{"compound": "Ge₁₃Si", "space_group": "R3m, #160", "system": "under biaxial strain of -1.5% in the (101̄0) plane", "method": "PBEsol0", "calculated band gap [eV]": 1.27}
{"compound": "Sc₆InN₇", "space_group": "R3̄m, #166", "system": "ε_[112̄0] = +1.5%, uniaxial", "method": "PET-OMat-S (machine-learned potential)", "energy relative to the unstrained cell [meV/atom]": 2.757, "uniaxial stress, positive in tension [GPa]": 4.943}
{"compound": "In2GaAlO6", "space_group": "R3", "method": "DFT (PBE)", "electron effective mass [m_e]": 0.21}
{"compound": "Sr₂TiHfO₆", "space_group": "I4/m, #87", "method": "DFT (PBE)", "volume [Å³/atom]": 13.1}
{"compound": "MoAl₅", "space_group": "P6₃22, #182", "method": "AM05", "volume [Å³/atom]": 15.1, "expt.": "volume 15.43 Å³/atom (diffraction)"}
{"compound": "ordered Mg₀.₅Zn₀.₅O", "space_group": "P3m1, #156", "system": "ε_[0001] = -1.5%, uniaxial", "method": "DFT (PBEsol)", "electron effective mass [m_e]": 0.26}
{"compound": "ScSn₃Si₄", "space_group": "Pm3̄m, #221", "system": "lattice fixed to that of ScSn₃As₄", "method": "MACE-MPA-0 (machine-learned potential)", "shear modulus (Hill average) [GPa]": 14.68, "Young's modulus (Hill average) [GPa]": 40.04, "elastic constant C11 [GPa]": 98.68, "elastic constant C12 [GPa]": 24.29, "elastic constant C44 [GPa]": 6.95}
{"compound": "Ti₄VCN₄", "space_group": "Immm, #71", "system": "under biaxial strain of +0.8% in the (001) plane", "method": "DFT (PBEsol)", "calculated band gap [eV]": 0.00}
{"compound": "ZrTi3Si4", "space_group": "Pm", "system": "at 2 GPa", "method": "PET-OMat-S (machine-learned potential)", "volume [Å³/atom]": 15.5}
{"compound": "ordered Sn₀.₅Ge₀.₅", "space_group": "I4̄m2, #119", "method": "DFT (PBEsol)", "formation energy [eV/atom]": 0.10}
{"compound": "ScCu2GaO4", "space_group": "P-3m1", "system": "on the lattice of ScCu2InO4", "method": "GW (G0W0@PBE)", "calculated smallest direct gap [eV]": 1.770}
{"compound": "YGa3", "space_group": "Pm-3m", "method": "DFT (PBEsol)", "remark": "doubtful", "mean Fermi velocity [10⁵ m/s]": 6.490}
{"compound": "wurtzite MgTe", "space_group": "P63mc", "system": "+1.2% biaxial strain in the (0001) plane", "method": "DFT (PBEsol)", "remark": "without LO-TO splitting", "highest zone-center phonon [cm-1]": 254}
{"compound": "KI", "space_group": "Fm-3m", "system": "at 2 GPa", "method": "HSE06@PBE", "calculated band gap [eV]": 5.14, "expt.": "KI (rocksalt, Fm-3m) at ambient pressure: band gap 6.0 eV"}
{"compound": "VWSe₅", "space_group": "Pmn2₁, #31", "system": "2.5 GPa", "method": "RPBE", "largest spin moment on one atom [μB]": 0.829}
{"compound": "Pb₂ZrTiO₆", "space_group": "P4mm, #99", "method": "MACE-MPA-0 (machine-learned potential)", "bulk modulus [GPa]": 58, "expt.": "PbZr0.5Ti0.5O3 (alloy): bulk modulus 76 GPa (ceramic, sample possibly porous)"}
{"compound": "LaCu₂", "space_group": "P6/mmm, #191", "system": "3 GPa", "method": "DFT (PBEsol)", "resistivity times mean free path, ρλ (in the basal plane) [10⁻¹⁶ Ω m²]": 9.255, "resistivity times mean free path, ρλ (along c) [10⁻¹⁶ Ω m²]": 15.19}
{"compound": "Ga₃B₂NP₄", "space_group": "R3m, #160", "method": "DFT (PBEsol)", "volume [Å³/atom]": 14.8}
{"compound": "NbWS2Te2", "space_group": "P3m1", "system": "+1.6% uniaxial strain along [1-100]", "method": "PBE+D3(BJ)", "lattice constant a [Å]": 3.424, "lattice constant c [Å]": 12.83, "density [g/cm³]": 7.672, "mean distance to the nearest neighbour [Å]": 2.543, "shortest distance from W to its first shell of neighbours [Å]": 2.438, "longest distance from W to its first shell of neighbours [Å]": 2.735}
{"compound": "NiCu8Sb3", "space_group": "I-4m2", "method": "DFT (PBE)", "density of states within about 0.4 eV of the Fermi level [states/eV per atom]": 0.375}
{"compound": "ordered InP₀.₅Sb₀.₅", "space_group": "R3m, #160", "method": "DFT (PBEsol)", "volume [Å³/atom]": 29.9}
{"compound": "PtNiSi₂", "space_group": "Pmn2₁, #31", "system": "under biaxial strain of -2% in the (001) plane", "method": "PET-MAD-S 1.6 (machine-learned potential)", "energy relative to the unstrained cell [meV/atom]": 8.173, "mean in-plane stress, positive in tension [GPa]": -5.008}
{"compound": "InScO3", "space_group": "P3m1", "system": "+2.4% biaxial strain in the (11-20) plane", "method": "GLLB-SC", "remark": "doubtful", "hole mass (harmonic mean over directions) [m_e]": 1.574}
{"compound": "MoWS6", "space_group": "P4mm", "method": "PET-MAD-S 1.6 (machine-learned potential)", "remark": "doubtful: it relaxed to a cell whose proportions differ from the given one's by over 8%", "shear modulus (Hill average) [GPa]": 23.75, "Young's modulus (Hill average) [GPa]": 60.49, "elastic constant C11 [GPa]": 137.1, "elastic constant C12 [GPa]": 95.28, "elastic constant C13 [GPa]": 11.62, "elastic constant C33 [GPa]": 32.04}
{"compound": "ScBN₂", "space_group": "P3m1, #156", "method": "AM05", "lowest optical phonon at the zone centre (negative if imaginary) [cm⁻¹]": 192.8}
{"compound": "BiSb", "space_group": "P6₃/mmc, #194", "method": "RPBE", "remark": "doubtful: it includes the strain energy of another functional's geometry", "energy relative to the P2/m structure [meV/atom]": 81.59}
{"compound": "MoSSe", "space_group": "P-6m2", "system": "-0.75% biaxial strain in the (0001) plane", "method": "PBE+D3(BJ)", "energy relative to the unstrained cell [meV/atom]": 1.831, "mean in-plane stress, positive in tension [GPa]": -1.936}
{"compound": "Cd₄SnSiO₈", "space_group": "I4̄, #82", "system": "ε_[001] = -1.5%, uniaxial", "method": "DFT (PBE)", "volume [Å³/atom]": 15.1}
{"compound": "3R-NbS₂", "method": "PBE+D3(BJ)", "density of states at the Fermi level [states/eV per atom]": 0.900, "mean Fermi velocity [10⁵ m/s]": 2.602}
{"compound": "ordered In₀.₂₅Ga₀.₇₅Sb", "space_group": "P4̄3m, #215", "method": "PET-OMAD-S (machine-learned potential)", "shear modulus (Hill average) [GPa]": 25.10, "Young's modulus (Hill average) [GPa]": 64.07, "elastic constant C11 [GPa]": 69.70, "elastic constant C12 [GPa]": 36.68, "elastic constant C44 [GPa]": 33.25}
{"compound": "Sn3Ge2Si", "space_group": "Cm", "method": "r2SCAN meta-GGA", "lattice constant a [Å]": 14.23, "lattice constant b [Å]": 4.291, "lattice constant c [Å]": 6.097, "density [g/cm³]": 5.210, "mean distance to the nearest neighbour [Å]": 2.537, "β of the conventional cell [°]": 115.0}
{"compound": "TaV₂WO₈", "space_group": "Cmm2, #35", "method": "DFT (PBE)", "remark": "not the ground state; doubtful: it includes the strain energy of another functional's geometry", "formation energy [eV/atom]": -2.36}